Formula & Space group & System & measured & Theory & Remark & Theoretical band-gap energy [eV] \\
\hline
MgZn$_{2}$Te$_{3}$ & P3m1 & +1.6% biaxial strain in the (11-20) plane, other dimensions held & - & DFT (PBEsol) & - & 1.11 \\
GeSb$_{2}$Se$_{4}$ & R3m & - & - & HSEsol & doubtful & 0.33 \\
WMoS4 & - & sheet & - & HSE06@PBE & - & 2.27 \\
ordered InTe$_{0.25}$Se$_{0.25}$S$_{0.5}$ & P3m1 & - & - & rSCAN & - & 0.40 \\
antimony trisulfide & - & freestanding sheet, -1% biaxial strain in its plane & - & DFT-LDA & - & 0.72 \\
Ga$_{2}$AlNAs$_{2}$ & Imm2 & - & - & r2SCAN+rVV10 & - & 0.00 \\
GaAl7P8 & Pm & -2% uniaxial strain along [010] & - & DFT-LDA & - & 1.51 \\
4H-tin disulfide & - & +1.6% biaxial strain in the (0001) plane & unstrained SnS2 (4-layer polytype, P63mc): band gap = 2.22 eV (optical absorption) & HSE06 hybrid DFT & - & 1.79 \\
Bi$_{2}$RuAlO$_{6}$ & C2/m & - & - & HSE06 hybrid DFT & - & 0.00 \\
copper(I) tetrabromoaluminate & Cmmm & - & CuAlBr4 (P-42c): optical gap = 4.39 eV (powder, diffuse reflectance onset) & PBEsol0 & - & 1.92 \\
rutile-type ZrO2 & P42/mnm & - & ZrO2 (phase not stated): band gap = 5.8 eV (gate oxide) & HSE06@PBE & - & 5.61 \\
ordered Ge$_{0.75}$Sn$_{0.25}$ & P$\bar{3}$m1 & - & - & DFT-LDA & - & 0.00 \\
ordered Ga$_{0.5}$Al$_{0.5}$As$_{0.75}$Sb$_{0.25}$ & Pm & - & - & r2SCAN meta-GGA & - & 0.99 \\
Ca2ScNbO6 & Pmm2 & - & - & DFT (PBE) & - & 2.51 \\
cubic HfO2 & Fm-3m & - & HfO2 (phase not stated): band gap = 5.8 eV (approximate) & HSEsol & - & 5.37 \\
Li$_{2}$PdIn & F$\bar{4}$3m & -1% uniaxial strain along [111] & - & DFT (PBE) & - & 0.00 \\
ScInN2 & R-3m & -1.5% uniaxial strain along [0001] & - & r2SCAN meta-GGA & - & 2.36 \\
BaLiTeF & P4/nmm & -2.4% biaxial strain in the (110) plane, other dimensions held & - & DFT (PBE) & - & 2.61 \\
ordered In$_{0.5}$Al$_{0.5}$ScO$_{3}$ & R3 & +0.5% biaxial strain in the (0001) plane & - & HSE06 hybrid DFT & - & 5.43 \\
BaAl$_{2}$ZrO$_{6}$ & P2$_{1}$/m & at 3 GPa & - & DFT (PBEsol) & - & 2.20 \\
orthorhombic Au2 Br3 Cl3 Cs2 & No. 42 & (100) plane strained biaxially by -1.2% & - & PBE0@PBE & - & 1.79 \\
naquite (iron monosilicide) & - & -1% biaxial strain in the (111) plane & unstrained FeSi (B20, P213): band gap = 0.06 eV (approximate value) & r2SCANh & doubtful: the step to a band edge, which was taken from another method's bands, may not hold here & 0.99 \\
Lu4PdGe8 & Pmm2 & at 2.5 GPa & - & DFT (PBEsol) & - & 0.00 \\
Ba$_{3}$Sn$_{2}$ & P4$_{3}$2$_{1}$2 & +1% uniaxial strain along [001], other dimensions held & - & DFT (PBEsol) & doubtful: the k-points may have missed a band edge, or a crossing of bands & 0.42 \\
KLaRu$_{2}$O$_{6}$ & Amm2 & +4.5% biaxial strain in the (001) plane & - & DFT (PBEsol) & - & 0.00 \\
Si5CGe4 & R3m & +3% biaxial strain in the (0001) plane, other dimensions held & - & DFT (PBE) & - & 0.00 \\
HfVSe$_{4}$ & Cmmm & +3% uniaxial strain along [100], other dimensions held & - & DFT (PBEsol) & - & 0.00 \\
LaMn$_{2}$Co$_{3}$ & P6/mmm & - & - & WC & - & 0.00 \\
ordered Mg$_{0.5}$Zn$_{0.5}$O & P$\bar{6}$m2 & - & Mg0.5Zn0.5O (alloy, P63mc): band gap = 4.5 eV (film) & WC & - & 1.26 \\
ordered Hf$_{0.5}$Zr$_{0.5}$SnS$_{4}$ & C2/m & - & - & HSE06@PBE & - & 1.18 \\
ordered K$_{0.5}$Li$_{0.5}$Se & P6$_{3}$/mmc & on the lattice of KLiS2 & - & HSE06@PBE & - & 1.67 \\
BiFeO3 & R3c & - & - & PBE+U & not the ground state & 1.62 \\